Simulation summary

Q: What does r²SCAN+rVV10, against HSE06's band edges give for interstitial H in Ag3InGa2Se6 (I-4)?
A: The min(ET − EV, EC − ET) for the deepest defect level is 0.11 eV, the EC − ED is 0.11 eV, the acceptor ionisation energy (EA − EV) is 1.15 eV and the formation energy of H_i⁺ at the VBM is 0.78 eV.

Q: What does r²SCAN+rVV10 give for Bi₂Fe₄O₉ (Pbam)?
A: The net magnetization is 0.0 Bohr magnetons per atom.

Task: estimate the r²SCAN+rVV10 result for Sc₄InN₃ (P6₃/mmc).
Answer: elastic shear modulus 107 GPa and elastic modulus 258 GPa

Q: What does HSEsol give for CaHgO₂ (R-3m)?
A: The net magnetization is 0.0 Bohr magnetons per atom.

Task: estimate the r²SCAN result for Th5CSb3 (P63/mcm).
Answer: elastic shear modulus 51 GPa and elastic modulus 128 GPa

Task: estimate the HSE06 result for defect chalcopyrite MgGa₂Se₄.
Answer: computed energy gap 3.0 eV
In the lab, MgGa2Se4 (I-4) shows a band gap of 2.96 eV (defect chalcopyrite-like, tetragonal, powder, 300 K, UV-Vis-NIR diffuse reflectance).

Task: estimate the r²SCAN result for pyrochlore Bi₂Zr₂O₇.
Answer: calculated density 7.67 g/cm³, energy above the convex hull of competing phases 75 meV/atom and cohesive energy of the solid 5.81 eV/atom

Q: What does r²SCAN give for the (0001) facet of Ti₁₃Co₈Al₉ (R3m)?
A: The surface formation energy is 2.2 J m-2.

Q: What does PBEsol give for TiSn₂O₄ (P4₂/mbc) (compare: mixture)?
A: The volume V from the PBE functional revised for solids (PBEsol) is 15.16 A^3/atom and the E_form at the PBEsol level is -2.089 eV/atom.

Task: estimate the r²SCAN+U result for Ni2AlO2(BO3) (Pbam).
Answer: maximum on-site magnetic moment 1.69 μ_B, volume magnetization μ0M 0.00 T and magnetic energy difference ΔE = E_other − EFM (lowest-energy other order) -6 meV per magnetic atom

Q: What does r²SCAN0 give for Y₁₆PdAl₁₅O₄₈ (P-1)?
A: The calculated density is 5.53 g/cm³ and the energy above the convex hull of competing phases is 17 meV/atom.

Task: estimate the the study of doping limits (r²SCAN, against HSE06's band edges) result for GaAsO₄ (C222₁).
Answer: depth of the n-type pinning level below the bottom of the conduction band 0.20 eV and lowest Fermi level attainable by p-type doping, referenced to the VBM 1.75 eV